Simulation summary

Compound, Symmetry, Case, Theory, Result, experimental value
SiO2 (silica), P6222, -, PBE, volume per atom 14.0 Å3/atom, volume 13.23 Å³/atom (diffraction)
ordered Zr0.5Ti0.5Si2, F222, -, r²SCAN, N(E) within ~0.2 eV of EF 0.337 states/eV per atom, -
BaS (barium sulfide), P63/mmc, initially wurtzite, GW (G0W0 from LDA), calculated energy band gap 3.99 eV, "BaS (Fm-3m): band gap 3.81 eV (an indirect gap, at an unstated temperature)"
ordered Mg0.5Zn0.5O, P3m1, "P3m1 configuration, 17% heteroatomic pairs", SevenNet-l3i5+D3(BJ) (machine-learned potential), formation energy per atom -2.08 eV per atom, -
Cr6Fe7Hf13, R-3m, -, PBE, magnetic moment 0.28 μ_B/atom, -
SnSi2O6, C2, -0.5% uniaxial strain along [100], rigid-ion Morse (force field), ΔE vs. the undeformed cell 0.061 meV atom⁻¹; longitudinal stress in uniaxial tension (+) or compression (−) -0.224 GPa, -
Cu2MgS2Se, P3m1, -, PBE, calculated density 3.994 g/cm³; average nearest-neighbor distance 2.341 Å; lattice parameter a 3.860 Å; c-axis lattice parameter 9.489 Å; mean distance between the copper site and the 4 closest atoms 2.317 Å, -
CoFe, P-6m2, -, EAM (force field), volume per atom 11.3 Å3/atom, CoFe (Pm-3m): volume 11.66 Å³/atom (diffraction)